1. TaAg3Al2 (P63/mmc): r2SCAN+rVV10+SOC volume 16.6 A^3/atom
2. ZrTlAl2 (P4/mmm): HSEsol+SOC volume 18.7 A^3/atom
3. Rb2KHg3Bi2 (R-3m): MACE-MPA-0 (machine-learned potential) volume 39.9 A^3/atom
4. Cd3MnTe4 (R3m), spins ferromagnetic: r2SCAN meta-GGA volume 34.5 A^3/atom
5. hexagonal Mn3Ge (P63/mmc), +1.5% uniaxial strain along [0001]: MACE-MPA-0 (machine-learned potential) volume 12.0 A^3/atom
6. Sr2ZrPdO6 (Fm-3m): HSE06 hybrid DFT volume 12.9 A^3/atom
7. TiCo4Pt (F-43m), -1% biaxial strain in the (111) plane: SevenNet-l3i5 (machine-learned potential) volume 12.3 A^3/atom
8. Gd3SbO3 (C2/m), at 20 GPa: CHGNet 0.3.0 (machine-learned potential) (remark: not the ground state) volume 16.2 A^3/atom [observed: Gd3SbO3 (C2/m) at ambient pressure: volume 19.30 Å³/atom (293 K, diffraction)]
9. GdTiO3 (P63/mmc): GGA-PBEsol volume 12.9 A^3/atom
10. PdCo3SiGe3 (Cm), -0.8% biaxial strain in the (100) plane: HSE06 hybrid DFT volume 13.2 A^3/atom
11. NiLu2S4 (Fd-3m): MS-PBEl (remark: not the ground state) volume 22.0 A^3/atom
12. Li2ThBi2 (P-3m1), at 3 GPa: LDA+SOC volume 25.0 A^3/atom